DFT results

| formula | space group | case | theory | remark | average electron effective mass [mₑ] | experiment |
|---|---|---|---|---|---|---|
| HfTi3O8 | C222 | - | GLLB-SC | - | 0.93 | - |
| GaAl6BP8 | P-42m | - | DFT (PBE) | - | 0.23 | - |
| LiCrO2 | C2/m | - | DFT (PBEsol) | doubtful | 1.61 | - |
| BaSrTi2O6 | P4/mmm | - | rev-vdW-DF2 | - | 0.58 | - |
| Cd2BeSeTe2 | P3m1 | - | r2SCAN+rVV10 | - | 0.12 | - |
| Pb2HfTiO6 | Pmm2 | - | RPBE | doubtful | 1.18 | - |
| AlBN2 | Pmm2 | - | r2SCAN+D3(BJ) | - | 0.47 | - |
| Sr2HgB2O6 | R-3m | -3% biaxial strain in the (0001) plane, other dimensions held | DFT (PBEsol) | - | 0.39 | - |
| GaAs (gallium monoarsenide) | - | - | GLLB-SC | - | 0.03 | electron mass 0.067 m_e (zinc blende, literature value) |
| scheelite-type silver pertechnetate | I4_1/a | uniaxial strain ∥ [001]: +1% | r2SCAN meta-GGA | - | 1.14 | - |
| GeCO4 | P2 | - | WC | - | 0.65 | - |
| InB7N8 | Cmm2 | - | rev-vdW-DF2 | - | 0.75 | - |